Calculations on InGaBP3 (P63mc) with r²SCAN+rVV10 yield a theoretical electronic band gap of 0.17 eV.
Calculations on BaRhAl₆ (P4/mmm, #123) with SOGGA (remark: without LO-TO splitting) yield a highest Γ-point phonon frequency of 383 cm-1.
Calculations on Mg₂CdZnTe₄ (P4̄m2, #115) with LDA+U yield a θ_D^el of 186.3 K.
Calculations on GaAl₃N₂P₂ (Cmm2, #35) with r²SCAN yield a lowest optical phonon frequency at Γ (imaginary shown as negative) of 148.1 cm-1.
Calculations on MgAg4Zn2Ga (P4/mmm) with GGA-PBEsol (remark: without LO-TO splitting) yield a highest Γ-point phonon frequency of 254 cm-1.
Calculations on Al₄PAs₂Sb (I4̄2m, #121) (under uniaxial strain of +1% in the [100] direction) with GFN1-xTB (tight binding) yield a cell volume per atom of 22.3 Å³/atom.
Calculations on CsRbTl₂Hg₂S₄ (P2, #3) ((001) biaxial strain, ε_∥ = +1%, ε_⊥ = 0) with r²SCAN yield a lowest optical phonon frequency at Γ (imaginary shown as negative) of 10.93 cm-1, an orientationally averaged electronic relative permittivity ε_r,∞ of 4.490 and a mean long-wavelength refractive index of 2.119.
Calculations on RuO₂ (P4₂/mnm, #136) with SevenNet-l3i5 (machine-learned potential) yield a cell volume per atom of 10.8 Å³/atom. Experimentally, it has a volume of 10.46 Å³/atom (diffraction).
Calculations on Ru₂AuAl₃ (Cmmm, #65) with GGA-PBEsol yield a cell volume per atom of 13.8 Å³/atom.
Calculations on Zr₃TiSe₈ (Cm, #8) with r²SCAN yield a directionally averaged hole effective mass (harmonic mean) of 0.322 mₑ, a Voigt–Reuss–Hill shear modulus of 27.98 GPa, an E_Hill of 72.42 GPa, a highest zone-center phonon frequency of the computed cell of 260.5 cm-1, a ν (Hill average) of 0.294 and an isotropic aggregate V_P of 4.097 km/s.
Calculations on SnMoS4 (Amm2) with r²SCAN+rVV10 yield a DOS near E_F (about ±0.2 eV) of 0.314 states/eV per atom.
With r²SCAN, we obtain for CdZnSSe (R3m, #160) (uniaxially strained by -4.5% along [0001], zero transverse strain) a mean nearest-neighbor separation of 2.418 Å, a smallest first-neighbour distance of selenium of 2.395 Å and a longest Se bond length in the first coordination shell of 2.556 Å.
Calculations on BeZnGeSiAs₄ (I4̄, #82) with r²SCAN (remark: without LO-TO splitting) yield a highest Γ-point phonon frequency of 504 cm-1.
Calculations on TeS₂ (C2, #5) ((100) biaxial strain, ε = +3.6%) with rev-vdW-DF2 (remark: doubtful: it relaxed to a cell whose proportions differ from the given one's by over 8%) yield a cell volume per atom of 25.8 Å³/atom.
Calculations on Sr₂BiSbO₆ (R3̄, #148) with MACE-MPA-0 (machine-learned potential) yield a formation enthalpy of -2.21 eV per atom.
With BEEF-vdW, we obtain for Ti₄NbMo₃C₄ (R3m, #160) a DOS near E_F (about ±0.4 eV) of 0.831 states/eV per atom.